Calculated properties

crystal, space group, case, functional, calculated VBM–CBM gap [eV], measured
trigonal Al₃PAsSb, P3m1, at the lattice parameters of Ga₃PAsSb, DFT-PBEsol, 0.36, -
tetradymite-type Sb₂SeTe₂, -, "(0001) biaxial strain, ε = -1%", r2SCAN+rVV10, 0.00, "unstrained Sb2SeTe2 (R-3m): band gap = 0.34 eV (296 K, optical transmission)"
Na2Sb4O11, R-3c, -1% biaxial strain in the (10-10) plane, DFT-r2SCAN, 1.85, -
hexagonal MgS, P6₃mc, -, HSE06@PBE, 4.64, -
tetragonal ordered Hf₀.₂₅Ti₀.₂₅Zr₀.₅O₂, P4̄2m, -, DFT-PBEsol, 3.39, -
monoclinic InGa₂P₃, Cc, -, HSE06@PBE, 2.23, -
hexagonal RbPb₂PBr₂, P6̄m2, -, HSE06@PBE, 0.58, -
trigonal MgCdZnO₃, P3m1, "+2% equibiaxial strain in (112̄0), other strain components zero", GW (G₀W₀@PBE), 2.05, -
cubic ordered BaHf₀.₅Ti₀.₅O₃, Fm3̄m, -, r2SCAN0, 5.04, "BaHf0.5Ti0.5O3 (alloy, amorphous): optical gap = 4.6 eV (film, spectroscopic ellipsometry)"
trigonal Sn₄PtTe₁₀, P3̄m1, 2 GPa, DFT (LDA), 0.00, -
2H-SnS₂, P3̄m1, -, GLLB-SC, 2.30, band gap = 2.1 eV (n-type)
Ti3Hf2C2N3, Imm2, +2% biaxial strain in the (001) plane, DFT-PBE, 0.00, -
Pb2ZrTiO6, P4/mmm, -, DFT-HSE06, 3.31, -
cubic perovskite SrTiO₃, -, "+4.5% equibiaxial strain in (001), other strain components zero", GW (G₀W₀@PBE), 2.94, "unstrained SrTiO3 (cubic perovskite, Pm-3m): band gap = 3.1 eV"
tetragonal In₂GaP₃, I4̄m2, "(001) biaxial strain, ε = -1%", GW (G₀W₀@PBE), 1.53, -
fluorite ZrO₂, -, -, GW (G₀W₀@LDA), 5.12, "band gap = 5.8 eV (cubic fluorite, indirect)"